crystal  symmetry  case  theory  result  experimental value
orthorhombic magnesium germanium nitride  Pna2_1, #33  -  mBJ  calculated min. direct gap 4.305 eV  MgGeN2 (Pna21): band gap 4.28 eV (film, optical transmittance)
Sn2CGe  R3m, #160  -  PET-OMAD-S (machine-learned potential)  mean atomic volume 21.6 Å³/atom  -
C40 vanadium disilicide  P6_422, #181  -2.4% axial strain in the [11-20] direction  rSCAN  calculated band gap 0.00 eV  unstrained VSi2 (P6222): band gap 0 eV (a metal, no gap)
Tl2VCS  P-6m2, #187  -  LDA  electronic density of states near the Fermi level (within about 0.2 eV) 0.686 states/eV per atom; max. atomic spin moment m_s 0.018 μB  -